Calculated properties

[r2SCAN+D4] InGaN2 in P-4m2, +0.5% biaxial strain in the (001) plane (remark: without LO-TO splitting): top optical phonon = 631 cm⁻¹
[r2SCAN+rVV10] trigonal GaAlNSb in No. 156 (remark: doubtful: differences from other cells or methods may come from unequal k-meshes, smearings or other settings; without LO-TO splitting): top optical phonon = 686 cm⁻¹
[DFT (PBEsol)] monoclinic SnWO₅ in No. 6 (remark: without LO-TO splitting): top optical phonon = 877 cm⁻¹
[DFT (PBE)] CuH in P63mc, +2% biaxial strain in the (10-10) plane, other dimensions held (remark: without LO-TO splitting): top optical phonon = 1111 cm⁻¹
[DFT (PBE)] Cd2SeTe in P3m1, +1.5% biaxial strain in the (0001) plane (remark: without LO-TO splitting): top optical phonon = 163 cm⁻¹
[PET-MAD-S 1.6 (machine-learned potential)] K2AgBr3 in P-3m1 (remark: without LO-TO splitting): top optical phonon = 162 cm⁻¹
[DFT (PBEsol)] CaMg2PBi in P3m1 (remark: without LO-TO splitting): top optical phonon = 292 cm⁻¹
[DFT (PBE)] monoclinic ordered Si₀.₅Ge₀.₂₅Sn₀.₂₅ in No. 6, (010)-plane biaxial strain: +4.5% (remark: without LO-TO splitting): top optical phonon = 390 cm⁻¹
[vdW-DF-C09] trigonal SnPtS₃Se in No. 156 (remark: without LO-TO splitting): top optical phonon = 328 cm⁻¹
[DFT (PBEsol)] tetragonal Hg₂MgS₂Se in No. 119 (remark: without LO-TO splitting): top optical phonon = 341 cm⁻¹
[PET-OMat-S (machine-learned potential)] CuAu-I ordered Ga₀.₅In₀.₅As, (001)-plane biaxial strain: +0.5% (remark: without LO-TO splitting): top optical phonon = 226 cm⁻¹
[PET-OMAD-S (machine-learned potential)] TaCu in Pm-3m (remark: without LO-TO splitting): top optical phonon = 165 cm⁻¹
[DFT (PBEsol)] CaHgF4 in Cmmm (remark: without LO-TO splitting): top optical phonon = 430 cm⁻¹
[DFT-LDA] tetragonal Cu₂ZnSnSe₄ in No. 121, (100)-plane biaxial strain: +1.5% (remark: without LO-TO splitting): top optical phonon = 238 cm⁻¹ [measured: unstrained Cu2ZnSnSe4 (I-4): highest zone-centre phonon = 236 cm⁻¹ (powder, Raman)]
[MACE-MPA-0 (machine-learned potential)] cubic MoNiSi in No. 216, with the lattice vectors of MoIrSi (remark: without LO-TO splitting): top optical phonon = 182 cm⁻¹
[DFT (PBEsol)] Cu2CdTiS4 in I-42m, -0.75% biaxial strain in the (110) plane (remark: without LO-TO splitting): top optical phonon = 416 cm⁻¹
[r2SCAN meta-GGA] famatinite-type Ga₀.₇₅Al₀.₂₅As, (100)-plane biaxial strain: +1% (remark: without LO-TO splitting): top optical phonon = 358 cm⁻¹
[DFT (PBEsol)] BaCaNb2O6 in Fm-3m (remark: without LO-TO splitting): top optical phonon = 753 cm⁻¹
[MACE-MPA-0 (machine-learned potential)] cubic ordered Hf₀.₅Zr₀.₅Mo₂ in No. 216, under an applied pressure of 15 GPa (remark: without LO-TO splitting): top optical phonon = 294 cm⁻¹
[SevenNet-l3i5 (machine-learned potential)] tetragonal Co₂CuAl₂ in No. 139 (remark: without LO-TO splitting): top optical phonon = 340 cm⁻¹
[DFT (PBE)] BSb, nanosheet, ε_biax = +1% in plane (remark: without LO-TO splitting): top optical phonon = 674 cm⁻¹
[PET-OMat-S (machine-learned potential)] monoclinic ordered Hf₀.₅Zr₀.₅N in No. 12 (remark: without LO-TO splitting): top optical phonon = 498 cm⁻¹
[CHGNet 0.3.0+D3(BJ) (machine-learned potential)] MoSSe in P-6m2, -2.4% uniaxial strain along [1-100] (remark: without LO-TO splitting): top optical phonon = 432 cm⁻¹ [measured: MoSSe (Janus 2H-type monolayer, P3m1): highest zone-centre phonon = 441 cm⁻¹ (monolayer, 298 K, Raman)]
[PET-OMAD-S (machine-learned potential)] Sc3Ga2N5 in C2/m (remark: without LO-TO splitting): top optical phonon = 672 cm⁻¹